| Crystal | Symmetry | Case | Method | Remark | Average volume per atom [Å^3/atom] | observed |
|---|---|---|---|---|---|---|
| pyrochlore lead metastannate | - | - | r²SCAN | - | 15.0 | volume 15.39 Å³/atom (diffraction) |
| Ga3AlNAs3 | No. 156 | - | GFN1-xTB (tight binding) | - | 20.6 | - |
| AsOF | Cc | +3% biaxial strain in the (100) plane | rVV10 | - | 17.3 | - |
| HfTe | No. 109 | - | SCAN+rVV10 | - | 22.8 | - |
| Au4In3Sb3 | P3m1 | - | r²SCAN | - | 24.2 | - |
| BiSeBr (bismuth selenobromide) | No. 186 | - | rev-vdW-DF2 | - | 31.7 | - |
| ordered PbSi1.5Ge1.5C | No. 160 | - | PET-MAD-S 1.6 (machine-learned potential) | - | 19.9 | - |
| NbS2 (niobium disulphide) | No. 194 | - | r2SCAN+D3(BJ) | - | 19.1 | - |
| Sc5PSe4 | No. 87 | uniaxially strained by +1.6% along [100] | GGA-PBEsol | - | 19.6 | - |
| Hf2PtS2Se4 | No. 8 | uniaxially strained by +2% along [001] | MACE-MPA-0+D3(BJ) (machine-learned potential) | - | 22.4 | - |
| Hf3Co2Cu3 | No. 189 | - | GGA-PBEsol | - | 14.9 | - |
| Ni6IrCo | No. 123 | - | GGA-PBEsol | - | 10.9 | - |
| ordered HgSnAs0.5Sb1.5 | No. 8 | - | GGA-PBEsol | - | 33.0 | - |
| AlBPSb | No. 6 | - | r²SCAN | - | 19.3 | - |
| Ga2B3N5 | No. 8 | biaxial ε_∥ = -0.75%, (010) plane | r²SCAN | - | 7.8 | - |
| AuSbS2 | Pnma | - | HSE06+D3 | - | 23.0 | - |
| CdSnS | No. 156 | - | MS2 | - | 23.1 | - |
| Nb3Ru | No. 223 | uniaxially strained by +0.5% along [111] | PET-OMAD-S (machine-learned potential) | - | 16.7 | - |
| AgFe2SbTe4 | No. 39 | biaxial ε_∥ = -1.2%, (001) plane | r²SCAN | doubtful: it relaxed to a cell whose proportions differ from the given one's by over 8% | 31.5 | - |
| Ga3AlBAs5 | No. 160 | - | GGA-PBEsol | - | 20.9 | - |
| In2GeS | No. 31 | - | GGA-PBEsol | - | 27.5 | - |
| Ru2CuAl6 | No. 71 | - | GGA-PBEsol | - | 16.3 | - |
| ordered Sr0.5Ca0.5CuAs | No. 164 | - | PET-OMAD-S (machine-learned potential) | - | 20.5 | - |
| Ba6NiMn | P-31c | - | PET-OMat-S (machine-learned potential) | not the ground state | 50.1 | - |
| UPAs | No. 129 | - | GGA-PBEsol | - | 18.9 | - |
| Hf3ZrAs4O2 | Amm2 | - | GGA-PBEsol | - | 27.1 | - |
| TaNbO5 | P4/nmm | - | LDA | - | 13.6 | - |
| Y4GeBiSe2 | No. 74 | pressurized to 0.5 GPa | r²SCAN | - | 26.3 | - |
| MgNiSn2O6 | No. 146 | FM spin arrangement | PBEsol+U | - | 11.2 | - |
| Ta4OsFe3 | No. 123 | - | r²SCAN | - | 14.9 | - |
| Rb5CuBiP | No. 160 | - | HSE | - | 38.2 | - |
| CoPt7 | No. 225 | - | MS0 | doubtful: the cell isn't fully relaxed | 14.4 | - |